r2SCAN meta-GGA gives CdPo (cadmium polonide) (space group F-43m) a volume of 38 Å³ per atom. Experimentally, CdPo (F-43m) has a volume of 37.01 Å³/atom (diffraction).